Task: estimate the HSE06+D3 result for LiAl2SbTe2 (I-4m2).
Answer: theoretical least direct gap 2.05 eV, theoretical band gap with spin-orbit coupling 1.79 eV, density 4.33 g/cm³ and energy above competing phases 16 meV/atom

Measurements on CaSnN2 (R-3m) find a band gap of 2.3 eV (UV-vis diffuse reflectance).
Task: estimate the HSE06 hybrid DFT result for CaSnN2 (P6_3/mmc, No. 194).
Answer: theoretical least direct gap 2.77 eV, theoretical band gap with spin-orbit coupling 2.78 eV, density 5.99 g/cm³ and energy above competing phases 52 meV/atom

In the lab, CaMg2N2 (P-3m1) shows a band gap of 3.2 eV (trigonal P-3m1, powder, 300 K, diffuse reflectance).
Q: What does HSE06 hybrid DFT give for CaMg2N2 (P-3m1)?
A: The theoretical least direct gap is 3.25 eV.

Task: estimate the HSE06 hybrid DFT result for Na2HfMoO6 (P21/c).
Answer: theoretical least direct gap 3.14 eV

Task: estimate the HSE06 hybrid DFT result for Pb$_2$HfS$_4$ (Pbam).
Answer: theoretical least direct gap 1.86 eV

Q: What does HSE06+D3 give for CaIn(OH)S$_2$ (P$\bar{3}$m1)?
A: The theoretical least direct gap is 2.92 eV and the density is 3.83 g/cm³.

Task: estimate the HSE06 hybrid DFT result for Cs$_6$KBi$_3$F$_{20}$ (Fmm2).
Answer: theoretical least direct gap 2.13 eV and theoretical band gap with spin-orbit coupling 1.96 eV

Q: What does HSE06 hybrid DFT give for La$_3$Ga$_3$Mo$_2$O$_{12}$ (Ia$\bar{3}$d)?
A: The theoretical least direct gap is 2.28 eV, the theoretical band gap with spin-orbit coupling is 2.26 eV, the density is 6.32 g/cm³ and the energy above competing phases is 15 meV/atom.

Task: estimate the HSE06 hybrid DFT result for Sc$_3$Cu$_3$Sb$_4$ (I$\bar{4}$3d).
Answer: theoretical least direct gap 0.63 eV and theoretical band gap with spin-orbit coupling 0.45 eV

Task: estimate the HSE06 hybrid DFT result for Dy$_3$CdO$_2$(BH$_4$)$_2$Br$_4$F (P3) (remark: 4f levels left out).
Answer: theoretical least direct gap 5.18 eV

Q: What does r2SCAN meta-GGA give for CaYAlGeO6 (Pc)?
A: The theoretical least direct gap is 5.33 eV.

Q: What does HSE06 hybrid DFT give for RbSnGeSiP$_3$ (I4/m)?
A: The theoretical least direct gap is 1.85 eV.